Pb$_{2}$TiVO$_{6}$ in I4mm, tetragonal by DFT (r2SCAN) -> bulk modulus 70 GPa
AgScHfO4 in Pnma by DFT (r2SCAN) -> bulk modulus 146 GPa
NaHf$_{4}$S$_{7}$ in R3m, rhombohedral by r²SCAN+rVV10 -> bulk modulus 49 GPa
wurtzite CdSe in P63mc by DFT (r2SCAN) -> bulk modulus 51 GPa; vs observed: bulk modulus = 53 GPa
YAl$_{3}$O$_{6}$ in C2/c, monoclinic by DFT (r2SCAN) -> bulk modulus 171 GPa
HfTa$_{5}$C$_{3}$ in P31m, trigonal by DFT (r2SCAN) -> bulk modulus 250 GPa
Ba$_{4}$RuH$_{10}$ in Cmmm, orthorhombic by DFT (r2SCAN) -> bulk modulus 36 GPa
ZnSc3B5 in Cmcm by DFT (r2SCAN) -> bulk modulus 157 GPa
Y$_{2}$ON in I4$_{1}$/amd, tetragonal by DFT (r2SCAN) -> bulk modulus 166 GPa
Ir$_{4}$TeSe$_{5}$ in P2$_{1}$2$_{1}$2, orthorhombic by r²SCAN+rVV10 -> bulk modulus 157 GPa
Sc$_{2}$CrC$_{3}$ in P6$_{3}$/mmc, hexagonal by DFT (PBEsol) -> bulk modulus 183 GPa
Si$_{3}$N$_{4}$ in C2/m, monoclinic by DFT (r2SCAN) -> bulk modulus 165 GPa; vs observed: Si3N4 (β, P63/m): bulk modulus = 234 GPa
AgCuO$_{2}$ in C2/m, monoclinic by DFT (r2SCAN) -> bulk modulus 64 GPa; vs observed: bulk modulus = 118.2 GPa (high-pressure X-ray powder diffraction to 36 GPa)
In5ON4 in P-3m1 by DFT (r2SCAN) -> bulk modulus 128 GPa
Sc$_{3}$Ni$_{2}$Si$_{7}$ in Cmmm, orthorhombic by DFT (PBEsol) -> bulk modulus 127 GPa
ThV$_{4}$O$_{12}$ in Pbcn, orthorhombic by DFT (r2SCAN) -> bulk modulus 23 GPa